Simulation summary

Ta4SnC2P(11-20) (P-6m2) (6.5 Å thick layer) was studied in DFT (r2SCAN), where its near-Fermi-level density of states (DOS, window half-width ≈ 0.2 eV) equals 0.421 states/eV per atom.
Se substituting for P in KZnP (P63/mmc) (1 in 8) was studied in RS-DDH (remark: doubtful), where its net spin magnetisation per cell equals 0.500 μB and its maximum atom-resolved spin moment equals 0.020 μB.
Within BEEF-vdW, ZrRuFeSn(110) (F-43m) (8.9 Å thick layer) is found to have a magnetic moment per atom of 0.20 μ_B/atom.
A Ba atom occupying a Sr lattice site in SrRh2B2 (Fddd) (substituted fraction x = 1/8) was studied in DFT (r2SCAN), where its lattice parameter a equals 6.056 angstrom, its b equals 9.413 angstrom, its unit-cell parameter c equals 10.66 angstrom, its average bond length at the dopant site (24 nearest neighbors) equals 3.411 angstrom and its relative change in volume per atom equals 0.746 %.
A Se atom occupying an As lattice site (site 2 of 4) in In3B2As4Sb (P1) (substituted fraction x = 1/16) was studied in TM (remark: doubtful: it includes the strain energy of another functional's geometry), where its ΔE_sub equals -0.23 eV.
V substituting for Ge in α-PbO2-type GeO2 (Pbcn) (1 in 8) was studied in evGW0@r²SCAN (remark: doubtful), where its calculated largest gap near EF equals 2.412 eV. In experiments on undoped GeO2 (rutile, P42/mnm), the band gap is 4.68 eV (10 K, optical absorption).
AuTlS2(100) (P4/mbm) (3.7 Å thick layer) was studied in DFT (PBEsol), where its E_surf equals 0.20 J m-2.
A (101) thin film of Pt4AgCu5 (t_film ≈ 8 Å, surface ∥ parent {501}_tet, Co replacing the outermost Cu) was studied in DFT (PBEsol), where its electron work function equals 4.91 eV.